## InAlP2 (space group R3m), V(Al)⁰ center (site 2 of 4), 48 atoms/cell
PBE results
remark: doubtful: the moment doesn't fit the electron count, so bands are partly filled on this k-mesh
net spin moment of the cell: 1.363 μB
largest spin moment on one atom: 0.223 μB

## VNbO4 (space group P-421m), (100) surface, 7.1 Å film
RPBE results
work function: 5.23 eV

## Cr2SbTe (space group P-6m2), (11-20) facet, slab thickness = 6.0 Å
LDA results
magnetic moment: 1.66 μB/atom

## ScAlN2 (space group P4/mmm), V(Al)⁰ center, 32 atoms/cell
PBEsol results
remark: doubtful
net spin moment of the cell: 0.215 μB
largest spin moment on one atom: 0.020 μB

## Sn2GeSiO8 (space group Cmm2), Bi(Sn) center (site 1 of 2), site fraction 1/8
PBE results
lattice constant a: 6.534 Å
lattice constant b: 6.521 Å
lattice constant c: 6.104 Å
mean distance from the doped site to its 6 nearest neighbours: 2.181 Å
change in volume per atom: 1.801 %

## bcc elemental iron (space group Im-3m)
PBEsol results
density of states within about 0.4 eV of the Fermi level: 0.934 states/eV per atom
spin polarisation near the Fermi level: 34.62 %
largest spin moment on one atom: 2.090 μB
experiment: ordered moment = 2.18 μB (for Fe, net of 3d and 4s parts, neutron diffraction)

## PtS (space group P42/mmc), (101) surface, 12.1 Å film
GLLB-SC results
computed smallest direct gap: 1.294 eV
experiment: bulk PtS (P42/mmc): optical gap = 0.8 eV (300 K, direct)

## Li2O (dilithium oxide) (space group R-3m), V(O)⁰ center, (111)-oriented, in-plane biaxial strain of +1.6%, supercell size 24 atoms
HSE06@PBE results
computed widest gap near the Fermi level: 2.985 eV
computed gap between filled and empty levels: 2.703 eV
experiment: undoped Li2O (Fm-3m): band gap = 8.0 eV